compound, space group, system, theory, remark, result, expt.
BaSr2CaSe4, P2/m, under uniaxial strain of -3% in the [100] direction, mBEEF, -, "energy relative to the unstrained cell 6.096 meV/atom; uniaxial stress, positive in tension -1.898 GPa", -
FeSi-type PtAl, -, biaxially strained by -1.6% in the (111) plane, CHGNet 0.3.0 (machine-learned potential), without LO-TO splitting, highest zone-center phonon frequency 292 cm⁻¹, -
Ba2SrCa3As6, R32, -, DFT-PBEsol, -, formation energy -1.06 eV per atom, -
CaTe, F-43m, -, DFT-PBEsol, -, calculated band gap 2.96 eV, CaTe (Fm-3m): optical gap = 4.1 eV
Na2SnO3 (disodium tin trioxide), C2/c, -, MS0, doubtful: it includes the strain energy of another functional's geometry, formation energy -1.81 eV per atom, Na2SnO3 (phase not stated): formation enthalpy = -276 kcal/mol (298 K)
CaCu2Sn, P4/mmm, in the CaPd2Sn lattice, DFT (LDA), -, density of states within about 0.2 eV of the Fermi level 0.456 states/eV per atom; mean Fermi velocity 7.081 10⁵ m/s, -
HfZr2SiO8, I-42m, -, DFT-r2SCAN, -, lattice constant a 4.956 Å; lattice constant c 10.43 Å; density 6.704 g/cm³; mean distance to the nearest neighbour 1.886 Å; shortest distance from Zr to its first shell of neighbours 2.030 Å; longest distance from Zr to its first shell of neighbours 2.030 Å, -
NbNi6Ge, P-6m2, -, SCAN+rVV10, doubtful: it includes the strain energy of another functional's geometry, formation energy -0.21 eV per atom, -
MgHg2WN4, I-42m, -, PET-MAD-S 1.6 (machine-learned potential), -, shear modulus (Hill average) 35.58 GPa; Young's modulus (Hill average) 96.17 GPa; elastic constant C11 144.9 GPa; elastic constant C12 87.58 GPa; elastic constant C13 89.71 GPa; elastic constant C33 147.8 GPa, -
Ca2BiBr, R-3m, under uniaxial strain of +2% in the [0001] direction, MN15, -, calculated band gap 1.75 eV, -
TiPtPd2, Cmcm, -, SevenNet-0 (machine-learned potential), -, shear modulus (Hill average) 34.85 GPa; Young's modulus (Hill average) 98.13 GPa; Poisson's ratio (Hill average) 0.408; longitudinal speed of sound in a polycrystal 4.255 km/s; transverse speed of sound in a polycrystal 1.678 km/s; elastic Debye temperature 228.1 K, -
Sc2Ag3, I4/mmm, -, DFT-PBEsol, -, formation energy -0.31 eV per atom, -
Ba2PbF6, Immm, biaxially strained by +0.8% in the (010) plane, SevenNet-l3i5+D3(BJ) (machine-learned potential), without LO-TO splitting, highest zone-center phonon frequency 303 cm⁻¹, -
WTiSiGe3, C2, -, DFT-r2SCAN, -, "density of states within about 0.2 eV of the Fermi level 0.336 states/eV per atom; Drude plasma energy (mean over directions) 2.989 eV; resistivity times mean free path, ρλ (mean over directions) 24.70 10⁻¹⁶ Ω m²", -
In2GaAlP4, P-4m2, -, DFT-HSE06, -, calculated smallest direct gap 2.164 eV, -
3R-MoSe2, R3m, -, PBEsol+DMFT, -, largest lasting moment of a d shell in the paramagnet 0.050 μB; largest instantaneous moment of a d shell 1.756 μB, -